DFT results

crystal	symmetry	case	measured	method	remark	computed energy band gap [eV]
As2Se3	Pnma	-	As2Se3 (amorphous): optical gap = 1.76 eV (Tauc plot)	rVV10	-	0.47
Ti3Cu2Pd	P4/mmm	on the lattice of Ti3Ir2Pd	-	DFT-PBEsol	-	0.00
Ac2YTl3Te6	C2/m, monoclinic	-1% isotropic strain within the (010) plane	-	DFT-HSE06	-	1.55
BiGaO3	Cm, monoclinic	external pressure of 12 GPa	-	DFT-HSE06	doubtful: the cell may not be fully relaxed	2.97
GaTe	Fmm2	on the lattice of AlTe	unstrained GaTe (monoclinic layered, C2/m): band gap = 1.66 eV (photoluminescence)	HSE12	-	1.39
tetra-auricupride (AuCu)	-	uniaxial strain ∥ [001]: -0.8%	-	DFT-PBEsol	-	0.00
Ba4SrAu2O8	I4/mmm, tetragonal	-	-	DFT-HSE06	-	2.80
BeHg2MgTe4	I-4, tetragonal	-	-	DFT-HSE06	-	1.62